Computed values

Y2VPO8 (I-4m2) / r2SCAN meta-GGA / volume: 12.7 Å³/atom
LaNi2Ge2 (I4/mmm) / r2SCAN meta-GGA / volume: 17.3 Å³/atom
Sn4Si3GeO16 (Immm) / MACE-MPA-0 (machine-learned potential) / volume: 10.4 Å³/atom
Li3VO4 (Pmn21) / PET-OMat-S (machine-learned potential) / volume: 11.0 Å³/atom; vs measured: volume = 10.65 Å³/atom (diffraction)
Co3PtPd8Ni4 (R3m) / DFT (PBEsol) / volume: 13.0 Å³/atom
CsNaSe (F-43m) / r²SCAN+D3(BJ) / volume: 39.6 Å³/atom; vs measured: CsNaSe (P4/nmm): volume = 33.56 Å³/atom (diffraction)
MoW2S6 (Cm) / PBE+D3(BJ) / volume: 17.3 Å³/atom
W2MoO9 (Cmmm) / DFT (PBE) / volume: 15.3 Å³/atom
Hf2SSe2Te (Pm) / PBE+D3(BJ) / volume: 25.1 Å³/atom
Hf3S5Te (Cm) / PBE+D3(BJ) / volume: 23.1 Å³/atom
Pd5Cu2 (C2/m) / PET-OMat-S (machine-learned potential) / volume: 14.4 Å³/atom
Rh3Al (P6_3/mmc) / SevenNet-l3i5 (machine-learned potential) / volume: 14.1 Å³/atom
ordered Cs0.5K0.5Br (R-3m) / DFT (PBE) / volume: 43.6 Å³/atom
Ga3P2As (Cmc21) / DFT (PBEsol) / volume: 20.9 Å³/atom
CoCu (P-6m2) / DFT (PBEsol) / volume: 10.9 Å³/atom
ordered NiGe0.5Si0.5 (Pmc2_1) / DFT (PBE) / volume: 13.0 Å³/atom
Mn3Ge (Pm-3m) / DFT (PBEsol) / volume: 11.6 Å³/atom
FeB-type titanium monosilicide / DFT (PBE) / volume: 14.9 Å³/atom
In2GaAlP4 (Pmm2) / DFT (PBE) / volume: 23.5 Å³/atom
TiNi4As2 (P4_2/mnm) / PET-OMat-S (machine-learned potential) / volume: 12.9 Å³/atom
Bi2Te3 (R-3m) / MACE-MPA-0+D3(BJ) (machine-learned potential) / volume: 33.9 Å³/atom; vs measured: volume = 33.95 Å³/atom (diffraction)
C49 titanium disilicide / r2SCAN meta-GGA / volume: 14.2 Å³/atom; vs measured: TiSi2 (Fddd): volume = 14.14 Å³/atom (diffraction)
bcc chromium / r2SCAN meta-GGA (remark: doubtful) / volume: 11.2 Å³/atom; vs measured: volume = 11.99 Å³/atom (diffraction)
Hg3ZnSe2Te2 (Cm) / DFT (PBEsol) / volume: 29.8 Å³/atom
Al2PBi (R3m) / DFT (PBE) / volume: 26.4 Å³/atom
Ca2ZnCoSi4O12 (C2) / rigid-ion Morse (force field) / volume: 11.2 Å³/atom
SrCoO2 (P3121) / rigid-ion Morse (force field) / volume: 15.6 Å³/atom
Ti3GeO8 (Imm2) / MACE-MPA-0 (machine-learned potential) / volume: 12.0 Å³/atom
LiTiO2 (I4_1/amd) / r2SCAN meta-GGA / volume: 8.6 Å³/atom
RbNa (Pm-3m) / optB88-vdW / volume: 55.5 Å³/atom
tetragonal diplatinum silicide / DFT (PBEsol) / volume: 15.3 Å³/atom; vs measured: volume = 15.49 Å³/atom (diffraction)
InGaAsSb (Pmn2_1) / PET-MAD-S 1.6 (machine-learned potential) / volume: 28.4 Å³/atom